Simulation summary

orthorhombic GaInP2 (Pmn2_1) was studied in DFT (r2SCAN), where its volume equals 22.9 Å³ per atom. tetragonal NiCoFe2(110) (P4/mmm) (film thickness 8.1 Å) was studied in DFT (PBE), where its work function equals 4.75 eV. tetragonal Cd5Se4Te(100) (I-4m2) (film thickness 6.7 Å) was studied in TPSS, where its ionisation energy equals 5.43 eV. The neutral Va_{Te} defect (site 2 of 2) in orthorhombic Ga2Tl2SeTe3 (Fmm2) (supercell of 32 atoms) was studied in DFT (PBEsol), where its mean radial displacement of the defect's first coordination shell (positive outward) equals -0.166 Å and its greatest distance moved by any host atom equals 0.413 Å. cubic InAl3As4 (P-43m) was studied in PBE0 (remark: doubtful: it includes the strain energy of another functional's geometry), where its energy relative to the composition-weighted average of InAs and AlAs in their F-43m forms equals 10.69 meV atom⁻¹. Within DFT (PBE), the (010) surface of monoclinic CoAl (cobalt aluminide) (C2/m) (film thickness 7.7 Å) is found to have a magnetic moment of 0.37 μB/atom. The (100) surface of stishovite (SiO2) (P42/mnm) (19.0 Å film) was studied in non-SCC DFTB (tight binding), where its surface energy γ equals 0.88 J m-2. In experiments on SiO2 (amorphous), the mean surface energy is 0.26 J/m² (siloxane (Si-O-Si) surface). orthorhombic Li2Ge2O5 (lithium digermanate) (Ccc2) was studied in AM05 (remark: doubtful: it includes the strain energy of another functional's geometry), where its formation enthalpy equals -1.83 eV/atom. A neutral Al vacancy (site 3 of 4) in IrAl (P3m1) (under -3% of biaxial strain in the (0001) plane, 32-atom cell) was studied in DFT (PBE), where its DOS within ~0.4 eV of E_F equals 0.550 states/eV per atom. The (110) surface of galena (PbS) (Fm-3m) (8.5 Å film) was studied in DFT (LDA), where its ionisation energy equals 4.76 eV. In experiments on PbS (Fm-3m), the ionisation energy is 5 eV (photoemission threshold). rutile titanium dioxide(100) (film thickness 11.5 Å) was studied in DFT (PBE) (remark: doubtful: it includes the strain energy of another functional's geometry), where its surface energy γ equals 0.65 J m-2. In the lab, TiO2 (rutile, P42/mnm) shows a mean surface energy of 2.2 J/m² (surface enthalpy). In2B3AlAs6 (Cm) was studied in PET-MAD-S 1.6 (machine-learned potential), where its Hill shear modulus equals 51.07 GPa, its E_Hill equals 126.9 GPa and its maximum zone-centre vibrational frequency of the computational cell equals 637.3 cm⁻¹. orthorhombic Al4NiCo2Ir (Pmmm) was studied in MACE-MPA-0 (machine-learned potential), where its bulk elastic modulus equals 199 GPa. Within DFT (r2SCAN), the neutral Va_{Al} defect (site 2 of 3) in hexagonal Al5Mo (P6_322) (Al-rich environment, 48 atoms per supercell) (remark: doubtful) is found to have a formation energy of 2.03 eV. Within MACE-MPA-0 (machine-learned potential), orthorhombic Zn4MgO5 (Imm2) is found to have a bulk elastic modulus of 127 GPa. Ga substituting for Cd in CdZn3S3Se (R3m) (1 in 4) was studied in SevenNet-l3i5 (machine-learned potential), where its substitution energy E_sub equals -0.02 eV. Al4AsP3 (P-43m) was studied in DFT (LDA), where its formation enthalpy equals -0.58 eV/atom. Within rigid-ion Morse (force field), monoclinic GeSi3O8 (C2/m) is found to have a volume of 8.6 Å³ per atom. Within DFT (PBE), a (11-20) film of InGaSb2 (about 9 Å thick, with As for the outermost Sb) is found to have an electron affinity of 3.82 eV. Within DFT (LDA), the (111) surface of Ti3Ag (Pm-3m) (7.0 Å film) is found to have a work function of 3.97 eV. Within DFT (r2SCAN), SnGeSi8 (P1) (remark: doubtful: it includes the strain energy of another functional's geometry) is found to have an energy relative to the composition-weighted average of GeSi4 and SnSi4 in their C2 forms of 4.575 meV atom⁻¹. Within DFT (r2SCAN), rhombohedral Cd4CsP3(11-20) (R-3m) (film thickness 4.3 Å) is found to have a surface energy γ of 0.39 J m-2. tetragonal FeTi2Hf(110) (P4/mmm) (film thickness 4.2 Å) was studied in DFT (PBE) (remark: doubtful), where its DOS within ~0.2 eV of E_F equals 1.284 states/eV per atom. Within DFT (LDA), rhombohedral Cs2O (cesium oxide) (R-3m) is found to have a computed bandgap energy of 0.41 eV. In experiments on it, the band gap is 2.0 eV (approximate). Within RPBE+D3, trigonal Al3In3P3Sb2As (P31m) (remark: doubtful: it includes the strain energy of another functional's geometry) is found to have a formation enthalpy of -0.22 eV/atom. The neutral Va_{O} defect (site 1 of 6) in orthorhombic Zr3HfO8 (Amm2) (24-atom supercell, referenced to the pure elements) was studied in DFT (PBEsol), where its formation energy equals 6.13 eV. orthorhombic Mo2Ta(100) (Fmmm) (film thickness 6.3 Å) was studied in DFT (r2SCAN), where its average nearest-neighbor distance equals 2.589 Å, its slab thickness between the outermost nuclei equals 4.766 Å and its shortest interatomic distance equals 2.550 Å. orthorhombic SnMg(100) (Pmmn) (film thickness 7.1 Å) was studied in DFT (LDA), where its surface energy γ equals 0.56 J m-2. MgZnCd8Se10 (Pm) was studied in DFT (PBEsol), where its conduction-band effective mass equals 0.06 mₑ. Within PET-OMat-S (machine-learned potential), B2 GdAg (Pm-3m) is found to have a volume of 25.0 Å³ per atom. When it is measured, the volume is 24.11 Å³/atom (diffraction). Within DFT (r2SCAN), orthorhombic Mo3TiN2(010) (Imm2) (film thickness 8.4 Å) is found to have an average nearest-neighbor distance of 2.067 Å, a slab thickness between the outermost nuclei of 6.780 Å and a shortest interatomic distance of 1.995 Å. Within DFT (PBE), the (010) surface of orthorhombic Mg2SnO4 (magnesium orthostannate) (Pbam) (film thickness 4.9 Å) is found to have an ionisation energy of 6.27 eV.